{"compound": "CsCuBr3 (cesium copper bromide)", "space_group": "I4/mmm, tetragonal", "system": "(100) surface plane, 7.3-Å-thick slab", "method": "r²SCAN+SOC", "remark": "doubtful: it includes the strain energy of another functional's geometry", "E_surf [J/m^2]": 0.14}
{"compound": "(100)-oriented HfZrN2O surface", "space_group": "I4mm, tetragonal", "system": "6.0-Å-thick slab", "method": "PBEsol", "calculated bandgap energy [eV]": 2.28}
{"compound": "LuPO4", "space_group": "I41/a", "system": "Mg substituting for Lu, 1 in 4", "method": "PBEsol", "calculated largest energy gap near the Fermi level [eV]": 5.770, "calculated electronic gap between occupied and empty levels [eV]": 0.000, "measured": "undoped LuPO4 (I41/amd): optical gap = 8.6 eV (host exciton creation energy)"}
{"compound": "PtCu2", "space_group": "I41/amd", "system": "(101) surface, 10.9 Å film", "method": "r²SCAN+SOC", "remark": "doubtful: it includes the strain energy of another functional's geometry", "E_surf [J/m^2]": 2.11}
{"compound": "Ca3Au2Ga7", "space_group": "C2/m", "system": "neutral Ga-on-Au antisite, 36-atom cell", "method": "PBEsol", "DOS near EF (about ±0.4 eV) [states/eV per atom]": 0.340}
{"compound": "PdAl", "space_group": "P213", "system": "(110) surface, 3.4 Å film", "method": "optB88-vdW", "E_vac − EF [eV]": 4.40}
{"compound": "AgIn2AsSe2", "space_group": "I-4m2", "system": "(100) surface, 10.7 Å film", "method": "PBEsol", "E_vac − EF [eV]": 4.72}
{"compound": "(0001)-oriented intermetallic IrPt3Ni3 surface", "space_group": "R-3, rhombohedral", "system": "8.6-Å-thick slab", "method": "r2SCAN", "E_surf [J/m^2]": 1.78}
{"compound": "LiAlSe2 (lithium aluminum selenide)", "space_group": "P-4m2, tetragonal", "method": "HSE12", "calculated bandgap energy [eV]": 3.61, "measured": "LiAlSe2 (Pna21): band gap = 3.6 eV (powder, optical band gap)"}
{"compound": "GaAl3As2Sb2", "space_group": "Pm, monoclinic", "method": "r2SCAN", "unit-cell edge length a [Å]": 5.896, "b-axis lattice constant [Å]": 4.187, "unit-cell edge length c [Å]": 8.392, "crystal density [g/cc]": 4.360, "⟨dNN⟩ [Å]": 2.508, "β angle of the conventional unit cell [deg]": 90.05}
{"compound": "In3GaO6", "space_group": "R-3", "system": "Zn substituting for Ga (site 2 of 2), 1 in 4", "method": "r2SCAN", "unit-cell edge length a [Å]": 8.960, "unit-cell edge length c [Å]": 10.58, "mean distance between the dopant and its 6 nearest neighbours [Å]": 2.069, "change in average atomic volume [%]": 0.511}
{"compound": "InGaAlAs3", "space_group": "P3m1", "method": "PET-MAD-S 1.6 (machine-learned potential)", "remark": "without LO-TO splitting", "highest Γ-point phonon frequency [1/cm]": 362}